1. Ga3As2Sb (space group C2), (100)-oriented surface, slab thickness = 12.4 Å: HSE06@PBE calculated minimum direct band gap 1.282 eV
2. Ga2AlAs3 (space group Imm2), (100) surface, 10.0 Å film: PBE calculated minimum direct band gap 1.304 eV
3. ordered Zr0.5Ti0.5O2 (space group P21212), (010)-oriented surface, slab thickness = 5.1 Å: PBEsol calculated minimum direct band gap 2.871 eV [expt.: bulk Zr0.5Ti0.5O2 (alloy, Pbcn): band gap = 3.65 eV (diffuse reflectance at room temperature)]
4. HfSSe (space group P2/m), sheet, 3 layers: PBE0@PBE calculated minimum direct band gap 2.081 eV
5. Li2O (space group Fm-3m): HSE06@PBE calculated minimum direct band gap 7.215 eV
6. WMo2S3Se3 (space group Cm): HSEsol calculated minimum direct band gap 1.931 eV
7. alpha-PbO2-type SnO2 (space group Pbcn), (100) surface, 7.2 Å film: HSE06 calculated minimum direct band gap 2.629 eV [expt.: SnO2 (Pbcn): band gap = 3.79 eV (film, (100) face, optical transmittance)]
8. A-type Y2O3, (0001)-oriented surface, slab thickness = 11.6 Å: HSE06@PBE calculated minimum direct band gap 5.969 eV [expt.: bulk Y2O3 (cubic, Ia-3): band gap = 5.6 eV]
9. ordered AlP0.25As0.25Sb0.5 (space group Cm): HSE06 calculated minimum direct band gap 1.147 eV
10. ordered Sr0.5Ca0.5Te (space group P4/mmm), (110)-oriented surface, slab thickness = 16.2 Å: HSE06@PBE calculated minimum direct band gap 2.622 eV
11. half-Heusler LiCdAs (space group F-43m), (110) surface, 8.9 Å film: r2SCAN calculated minimum direct band gap 0.857 eV
12. Al2GaAs3 (space group I-4m2): HSE06 calculated minimum direct band gap 2.079 eV